## Ru₄Co₂CuNiAl₄ (C2/m)
SevenNet-l3i5 (machine-learned potential) results
shear modulus (VRH average): 63.81 GPa
VRH-averaged elastic modulus E: 173.0 GPa
maximum zone-centre vibrational frequency of the computational cell: 361.2 1/cm
energy of mixing ΔE_mix (reference states: Ru₂CoCuAl₂ and Ru₂CoNiAl₂, both in space group Cmmm): 3.850 meV/atom
Hill-averaged Poisson ratio: 0.355
longitudinal wave velocity of the polycrystalline aggregate: 5.897 km s⁻¹

## WSiC2 (P63mc)
SevenNet-l3i5 (machine-learned potential) results
shear modulus (VRH average): 83.04 GPa
VRH-averaged elastic modulus E: 227.5 GPa
single-crystal elastic constant C11: 420.9 GPa
single-crystal elastic constant C12: 209.3 GPa
single-crystal elastic constant C13: 215.5 GPa
single-crystal elastic constant C33: 508.9 GPa

## Cd₂In₂AlGaO₈ (R3m)
MACE-MPA-0 (machine-learned potential) results
shear modulus (VRH average): 40.21 GPa
VRH-averaged elastic modulus E: 110.1 GPa
single-crystal elastic constant C11: 193.8 GPa
single-crystal elastic constant C12: 104.5 GPa
single-crystal elastic constant C13: 105.5 GPa
single-crystal elastic constant C33: 252.4 GPa

## LaSi₂TaO₈ (I4̄m2)
MACE-MPA-0 (machine-learned potential) results
shear modulus (VRH average): 68.93 GPa
VRH-averaged elastic modulus E: 183.3 GPa
single-crystal elastic constant C11: 314.2 GPa
single-crystal elastic constant C12: 57.02 GPa
single-crystal elastic constant C13: 123.6 GPa
single-crystal elastic constant C33: 414.4 GPa

## BaSrZrTiO₆ (Pmmm)
SevenNet-0 (machine-learned potential) results
shear modulus (VRH average): 84.66 GPa
VRH-averaged elastic modulus E: 216.0 GPa
maximum zone-centre vibrational frequency of the computational cell: 759.5 1/cm

## FeNiGe₂ (Pmn2₁)
DFT (PBEsol) results
remark: doubtful
shear modulus (VRH average): 92.34 GPa
VRH-averaged elastic modulus E: 236.0 GPa
Hill-averaged Poisson ratio: 0.278
longitudinal wave velocity of the polycrystalline aggregate: 5.967 km s⁻¹
v_t (polycrystal): 3.310 km s⁻¹
θ_D from elastic constants: 469.3 K

## ScInN₂ (P4/mmm)
PET-OMAD-S (machine-learned potential) results
shear modulus (VRH average): 116.5 GPa
VRH-averaged elastic modulus E: 288.0 GPa
energy of mixing ΔE_mix (reference states: ScN and InN, both in space group Fm3̄m): 81.38 meV/atom
Hill-averaged Poisson ratio: 0.236
longitudinal wave velocity of the polycrystalline aggregate: 7.178 km s⁻¹
v_t (polycrystal): 4.220 km s⁻¹

## SrCaTi2O6 (Fm-3m)
AM05+U results
shear modulus (VRH average): 111.8 GPa
VRH-averaged elastic modulus E: 277.6 GPa

## AlIn3N4 (P-43m)
r2SCAN meta-GGA results
shear modulus (VRH average): 68.65 GPa
VRH-averaged elastic modulus E: 179.6 GPa
energy of mixing ΔE_mix (reference states: AlN and InN, both in space group F4̄3m): 37.49 meV/atom
Hill-averaged Poisson ratio: 0.308
Vickers hardness (empirical model): 10.37 GPa
longitudinal wave velocity of the polycrystalline aggregate: 6.277 km s⁻¹

## InGa5As2P4 (P1)
PET-OMAD-S (machine-learned potential) results
shear modulus (VRH average): 38.69 GPa
VRH-averaged elastic modulus E: 98.04 GPa
maximum zone-centre vibrational frequency of the computational cell: 366.8 1/cm
energy of mixing ΔE_mix (reference states: Ga₃AsP₂ and In₃AsP₂, both in space group Cmc21): 6.147 meV/atom
Hill-averaged Poisson ratio: 0.267
Vickers hardness (empirical model): 5.841 GPa

## CdHg4S5 (I-4m2)
DFT (PBE) results
remark: doubtful
shear modulus (VRH average): 15.49 GPa
VRH-averaged elastic modulus E: 42.20 GPa
single-crystal elastic constant C11: 77.97 GPa
single-crystal elastic constant C12: 29.94 GPa
single-crystal elastic constant C13: 45.34 GPa
single-crystal elastic constant C33: 61.49 GPa

## CuAu-ordered AlGaAs2 (P-4m2)
MACE-MPA-0 (machine-learned potential) results
shear modulus (VRH average): 34.13 GPa
VRH-averaged elastic modulus E: 88.72 GPa
energy of mixing ΔE_mix (reference states: GaAs and AlAs, both in space group F4̄3m): -2.032 meV/atom
Hill-averaged Poisson ratio: 0.300
longitudinal wave velocity of the polycrystalline aggregate: 5.240 km s⁻¹
v_t (polycrystal): 2.803 km s⁻¹

## Fe₅PtNi₄ (Pmmm)
EAM (force field) results
shear modulus (VRH average): 48.94 GPa
VRH-averaged elastic modulus E: 132.3 GPa
Hill-averaged Poisson ratio: 0.352
longitudinal wave velocity of the polycrystalline aggregate: 4.579 km s⁻¹
v_t (polycrystal): 2.190 km s⁻¹
θ_D from elastic constants: 324.5 K

## Sn₃Si₄Ge₇ (Cm)
MACE-MPA-0 (machine-learned potential) results
shear modulus (VRH average): 28.39 GPa
VRH-averaged elastic modulus E: 73.81 GPa

## BaSrZnTeO₆ (F4̄3m)
MACE-MPA-0 (machine-learned potential) results
shear modulus (VRH average): 50.90 GPa
VRH-averaged elastic modulus E: 132.0 GPa
maximum zone-centre vibrational frequency of the computational cell: 676.8 1/cm
Hill-averaged Poisson ratio: 0.297
longitudinal wave velocity of the polycrystalline aggregate: 5.320 km s⁻¹
v_t (polycrystal): 2.860 km s⁻¹

## FeNi₃B₄ (Pm)
PET-OMat-S (machine-learned potential) results
shear modulus (VRH average): 116.9 GPa
VRH-averaged elastic modulus E: 305.4 GPa
maximum zone-centre vibrational frequency of the computational cell: 762.4 1/cm
energy of mixing ΔE_mix (reference states: FeB and NiB, both in space group Pnma): -13.41 meV/atom

## GeCSi₁₀ (Cm)
PET-OMAD-S (machine-learned potential) results
shear modulus (VRH average): 56.02 GPa
VRH-averaged elastic modulus E: 140.4 GPa
maximum zone-centre vibrational frequency of the computational cell: 677.0 1/cm
Hill-averaged Poisson ratio: 0.253
Vickers hardness (empirical model): 8.460 GPa
longitudinal wave velocity of the polycrystalline aggregate: 7.855 km s⁻¹

## PdIn₄ (Ccce)
MACE-MPA-0 (machine-learned potential) results
shear modulus (VRH average): 5.90 GPa
VRH-averaged elastic modulus E: 16.90 GPa
maximum zone-centre vibrational frequency of the computational cell: 144.5 1/cm
Hill-averaged Poisson ratio: 0.432
longitudinal wave velocity of the polycrystalline aggregate: 2.538 km s⁻¹
v_t (polycrystal): 0.877 km s⁻¹

## Te₃SeO₁₂ (P1̄)
MACE-MPA-0+D3(BJ) (machine-learned potential) results
shear modulus (VRH average): 87.15 GPa
VRH-averaged elastic modulus E: 210.4 GPa
maximum zone-centre vibrational frequency of the computational cell: 794.2 1/cm
energy of mixing ΔE_mix (reference states: TeO₃ and SeO₃, both in space group Pnma): 9.543 meV/atom
Hill-averaged Poisson ratio: 0.207
longitudinal wave velocity of the polycrystalline aggregate: 6.353 km s⁻¹

## HgTe (F-43m)
AM05 results
remark: doubtful
shear modulus (VRH average): 11.12 GPa
VRH-averaged elastic modulus E: 30.45 GPa
single-crystal elastic constant C11: 47.04 GPa
single-crystal elastic constant C12: 34.84 GPa
single-crystal elastic constant C44: 16.60 GPa
Hill-averaged Poisson ratio: 0.370
expt.: shear modulus 14.7 GPa, Young's modulus 39.4 GPa (290 K, Hill average from single-crystal stiffnesses), C11 53.6 GPa (zinc blende, 300 K), C12 36.76 GPa (single crystal, 290 K, ultrasonic), C44 21.16 GPa (single crystal, 290 K, ultrasonic), Poisson's ratio 0.35 (290 K, Hill average from single-crystal stiffnesses)

## GeBiSbTe4 (R3m)
optB88-vdW results
shear modulus (VRH average): 18.72 GPa
VRH-averaged elastic modulus E: 46.64 GPa
single-crystal elastic constant C11: 67.21 GPa
single-crystal elastic constant C12: 18.33 GPa
single-crystal elastic constant C13: 20.43 GPa
single-crystal elastic constant C33: 34.73 GPa

## In3GaSb4 (Amm2)
MACE-MPA-0 (machine-learned potential) results
shear modulus (VRH average): 18.94 GPa
VRH-averaged elastic modulus E: 49.52 GPa
Hill-averaged Poisson ratio: 0.307
Vickers hardness (empirical model): 2.860 GPa
longitudinal wave velocity of the polycrystalline aggregate: 3.542 km s⁻¹
v_t (polycrystal): 1.869 km s⁻¹

## NbVO4 (I41md)
MACE-MPA-0 (machine-learned potential) results
shear modulus (VRH average): 77.76 GPa
VRH-averaged elastic modulus E: 206.1 GPa
single-crystal elastic constant C11: 366.1 GPa
single-crystal elastic constant C12: 53.93 GPa
single-crystal elastic constant C13: 145.1 GPa
single-crystal elastic constant C33: 358.2 GPa

## Si₄Sn₃Ge (Fmm2)
GFN1-xTB (tight binding) results
shear modulus (VRH average): 27.11 GPa
VRH-averaged elastic modulus E: 72.47 GPa
maximum zone-centre vibrational frequency of the computational cell: 464.0 1/cm
energy of mixing ΔE_mix (reference states: SiGe and SiSn, both in space group Pmma): -102.9 meV/atom